We ran SOGGA on Co₂PtNi [Amm2, No. 38] (remark: doubtful: it includes the strain energy of another functional's geometry) and found that its ΔEf is -0.06 eV atom⁻¹.
We ran HSE on PuPd₂Si₂ [I4/mmm, No. 139] (+2.4% biaxial strain in the (110) plane) and found that its computed VBM–CBM gap is 0.00 eV.
When Fe₃Pd [Pmmn, No. 59] is calculated with EAM (force field), the incompressibility is 140 GPa.
When Zr₂Ti₄GeAs₂ [Amm2, No. 38] (+3% biaxial strain in the (001) plane, other dimensions held) is calculated with r²SCAN (remark: doubtful: the average over energy may be far from the value at the Fermi level itself, and can even change the other way), the density of states within about 0.2 eV of the Fermi energy is 0.438 states/eV per atom.
When C₂₀H₁₇ClN₂O₄ [P1, No. 1] (at 1.5 GPa) is calculated with PET-OMat-S+D3(BJ) (machine-learned potential), the volume is 9.0 Å3/atom. Measurements on C20H17ClN2O4 (P1) at ambient pressure find a volume of 10.29 Å³/atom (296 K, diffraction).
When Pd₂Cu₁₃ [P-1, No. 2] (+3% biaxial strain in the (001) plane) is calculated with GGA-PBEsol, the volume is 12.0 Å3/atom.
We ran HSE on CsNa2PSe4 [I-42m] and found that its me* is 0.74 m_0.
We ran GGA-PBEsol on Cu3AgNb4O12 [P1] (at 7.5 GPa) and found that its hole effective mass mh* harmonically averaged over directions is 2.559 m_0.
We ran r²SCAN on Nb4Al3Mo2 [P-3m1] and found that its volume is 16.6 Å3/atom.
When FeCoSi [Pnma] is calculated with DFT-LDA, the density of states within about 0.4 eV of the Fermi energy is 1.258 states/eV per atom, the spin polarization around the Fermi energy is -16.24 % and the maximum site-projected spin moment is 0.612 μ_B.
We ran LAK on Hg₈S₆TeSe [Pm, No. 6] (remark: doubtful: it includes the strain energy of another functional's geometry) and found that its ΔEf is -0.03 eV atom⁻¹.
We ran r²SCAN on Ni₃Ag₂IrCu₉ [Cm, No. 8] and found that its net magnetic moment μ is 0.14 μB per atom.
We ran HSE on scheelite LuNbO₄ (+2.4% biaxial strain in the (001) plane) and found that its lattice constant a is 5.269 Å, its lattice parameter c is 10.71 Å, its density ρ is 7.411 g cm⁻³, its average nearest-neighbor distance is 1.948 Å, its shortest Nb–neighbor distance in the first coordination shell is 1.870 Å and its first-shell Nb bond distance (max.) is 1.870 Å.
We ran GGA-PBEsol on Li₄Bi₂Al₂Se₃S₅ [P1, No. 1] and found that its density ρ is 4.001 g cm⁻³, its average nearest-neighbor distance is 2.373 Å, its lattice constant a is 6.553 Å, its cell length b is 7.402 Å, its lattice parameter c is 8.317 Å and its mean distance d_avg of the 4 nearest atoms from the Bi site is 2.737 Å.
When Zr₂Si₃Ge [Amm2, No. 38] is calculated with r²SCAN, the ΔEf is -0.64 eV atom⁻¹.
When Ba₆SnO₈ [Fm-3m, No. 225] (+3% biaxial strain in the (001) plane, other dimensions held) is calculated with rigid-ion Morse (force field), the elastic strain energy is 15.34 meV atom⁻¹ and the mean in-plane normal stress in the tension-positive convention is 3.604 GPa.